GFN1-xTB (tight binding) predicts that SnSi3Ge4 (No. 215) (remark: without LO-TO splitting) has a highest Γ-point phonon frequency of 334 cm⁻¹.
r²SCAN predicts that rock-salt NbC (No. 225) has an E_f of -0.70 eV/atom. In the lab, it shows a formation enthalpy of -33.2 kcal/mol, or -0.72 eV/atom (298 K).
PET-OMat-S (machine-learned potential) gives Ni3CuIn2 (P-6m2) (at 6 GPa) a V/N of 13.7 Å³ per atom.
PET-OMAD-S (machine-learned potential) predicts that Cd3SSeTe (No. 44) has a G_VRH of 14.87 GPa, a VRH Young's modulus of 40.55 GPa, a Hill-averaged Poisson ratio of 0.363, a polycrystalline longitudinal elastic wave velocity vl of 3.542 km s⁻¹, an isotropic aggregate VS of 1.640 km s⁻¹ and an elastic Debye temperature θD of 179.4 K.
r²SCAN predicts that WC-type ZrS (P-6m2) has a V/N of 17.9 Å³ per atom. As measured, ZrS (P4/nmm) has a volume of 19.88 Å³/atom (diffraction).
r2SCAN+rVV10 gives CdSiSeTe2 (R3m) (remark: doubtful: the k-mesh, or the interpolation on it, may be too coarse) a density of electronic states g(E) within roughly 0.2 eV on either side of the Fermi level of 0.426 states/eV per atom.
PBEsol predicts that thortveitite-type Cu2As2O7 (remark: not the ground state) has a V/N of 12.4 Å³ per atom. Experiment gives Cu2As2O7 (C2/c) a volume of 12.40 Å³/atom (293 K, diffraction).
r²SCAN predicts that In6Ga2Te7S (No. 38) has an a of 6.921 Å, a lattice constant b of 12.02 Å, a lattice parameter c of 12.04 Å, a calculated density of 5.814 g/cc, a mean distance to the closest neighbouring atom of 2.836 Å and a d_min(S–first shell) of 2.497 Å.
PBE gives K2BaSi4 (No. 46) (+2.4% uniaxial strain along [010]) a maximum distance from Si to its first-shell neighbors of 2.471 Å and an avg. transverse strain εT of -0.807 %.
GFN1-xTB (tight binding) predicts that an isolated sheet of WMoS2Se2 (+3.2% biaxial strain in its plane) (remark: without LO-TO splitting) has a highest Γ-point phonon frequency of 385 cm⁻¹.
PBE gives HfZrO4 (No. 115) (+1.2% biaxial strain in the (001) plane) a V/N of 11.7 Å³ per atom.
LDA predicts that CuInCl4 (No. 10) has a theoretical direct gap Eg,dir of 0.410 eV.